Q: What does SOGGA give for Au$_{3}$NbSe$_{2}$Te$_{2}$ [Cmm2]?
A: The calculated bandgap energy is 0.65 eV.

Q: What does evGW0@r²SCAN give for MoF$_{3}$ [R$\bar{3}$c] (remark: not the ground state)?
A: The calculated bandgap energy is 5.09 eV.

Task: estimate the r2SCAN result for In$_{2}$Ga$_{4}$AsP$_{3}$Sb$_{2}$ [C2] (constrained to the In$_{2}$Al$_{4}$AsP$_{3}$Sb$_{2}$ lattice).
Answer: calculated bandgap energy 0.38 eV

Q: What does HSE06 give for MgO [P3m1] (+2.4% shear strain between [1-100] and [11-20])?
A: The calculated bandgap energy is 5.22 eV.
As measured, unstrained MgO (Fm-3m) has a band gap of 7.8 eV (direct).

Q: What does r2SCAN give for CoTeI [Pmmn]?
A: The calculated bandgap energy is 0.00 eV.

Task: estimate the r2SCAN result for Na$_{3}$Ag$_{3}$Sb$_{2}$ [R$\bar{3}$m].
Answer: calculated bandgap energy 0.58 eV

Q: What does B3LYP give for CN [Pnnm] (+1% uniaxial strain along [010], other dimensions held)?
A: The calculated bandgap energy is 5.70 eV.

Q: What does r2SCAN give for BaCuZn$_{2}$Ga [Imm2] (constrained to the BaAgZn$_{2}$Ga lattice)?
A: The calculated bandgap energy is 0.00 eV.

Q: What does vdW-DF-cx give for CaCd2P2 [P-3m1]?
A: The calculated bandgap energy is 0.95 eV.
When CaCd2P2 (P-3m1) is measured, the band gap is 1.58 eV (powder, photoluminescence).

Task: estimate the HISS+SOC result for HgSnAsSb [R3m].
Answer: calculated bandgap energy 0.00 eV

Q: What does BEEF-vdW give for ScPtCuIn [F-43m] (on the lattice of ScPtPdIn)?
A: The calculated bandgap energy is 0.00 eV.

Task: estimate the EV93 result for KLiCu$_{2}$Br$_{4}$ [I222].
Answer: calculated bandgap energy 2.37 eV

Task: estimate the SCAN result for BNbO$_{4}$ [I$\bar{4}$] (constrained to the BVO$_{4}$ lattice).
Answer: calculated bandgap energy 4.62 eV

Task: estimate the HSE06 result for ZrNbSb [I4/mmm] ((100) in-plane biaxial strain of -2%).
Answer: calculated bandgap energy 0.00 eV

Task: estimate the HSE12 result for SrS2 [I4/mcm] (at 4.5 GPa).
Answer: calculated bandgap energy 2.66 eV
Experimentally, SrS2 (C2/c) has a band gap of 2.47 eV (nanostructure, diffuse reflectance).

Task: estimate the mBEEF result for TiRh$_{2}$Ga [I4/mmm].
Answer: calculated bandgap energy 0.00 eV

Task: estimate the LDA result for AlSb [P63/mmc] (+2% biaxial strain in the (0001) plane).
Answer: calculated bandgap energy 0.00 eV
When unstrained AlSb (cubic, F-43m) is measured, the band gap is 1.62 eV (298 K).

Q: What does HSE06@PBE give for KN3 [P4/mmm]?
A: The calculated bandgap energy is 4.82 eV.

Task: estimate the HSE06 result for InAlS2 [C2/c] (on the lattice of InAlSe2).
Answer: calculated bandgap energy 1.26 eV

Task: estimate the HSE06 result for In$_{3}$Al$_{3}$GaSbAs$_{6}$ [Cm].
Answer: calculated bandgap energy 0.89 eV

Q: What does PBEsol give for PbZn$_{2}$SeTe$_{2}$ [Cm] (constrained to the PbCd$_{2}$SeTe$_{2}$ lattice)?
A: The calculated bandgap energy is 1.00 eV.

Task: estimate the HSE06 result for Ga3BP4 [P-4m2] (+1.5% biaxial strain in the (001) plane).
Answer: calculated bandgap energy 1.36 eV

Task: estimate the r²SCAN+rVV10 result for NiPt$_{5}$Fe$_{2}$ [I4/mmm] ((001) in-plane biaxial strain of -2.4%).
Answer: calculated bandgap energy 0.00 eV

Task: estimate the HSE06 result for Al$_{4}$As$_{3}$Sb [Pmm2] ((001) in-plane biaxial strain of +0.5%).
Answer: calculated bandgap energy 1.48 eV

Task: estimate the evGW@r²SCAN result for In$_{4}$AlPAs$_{4}$ [Imm2] (under an applied pressure of 3 GPa).
Answer: calculated bandgap energy 1.29 eV

Task: estimate the PBEsol+DMFT result for HfTaNiSi$_{3}$ [Amm2].
Answer: calculated bandgap energy 0.00 eV

Q: What does HSE06 give for Sr$_{2}$RuH$_{6}$ [Fm$\bar{3}$m]?
A: The calculated bandgap energy is 3.59 eV.

Task: estimate the AM05 result for Cs$_{6}$AgAu$_{3}$I$_{2}$ [I4mm].
Answer: calculated bandgap energy 0.99 eV

Q: What does HSE06 give for Na$_{2}$CsNbO$_{4}$ [I$\bar{4}$2m]?
A: The calculated bandgap energy is 5.43 eV.

Task: estimate the HSE06 result for Ba$_{2}$SrCl$_{6}$ [P$\bar{6}$2m].
Answer: calculated bandgap energy 5.62 eV

Task: estimate the HSE06 result for Na$_{2}$AcYTe$_{3}$S [Pm].
Answer: calculated bandgap energy 2.16 eV

Task: estimate the HSE06 result for ZnAg2GeS4 [Pc] (with the lattice vectors of Ag2ZnSiS4).
Answer: calculated bandgap energy 2.37 eV
Experiment gives unstrained ZnAg2GeS4 (tetragonal, I-42m) a band gap of 2.5 eV.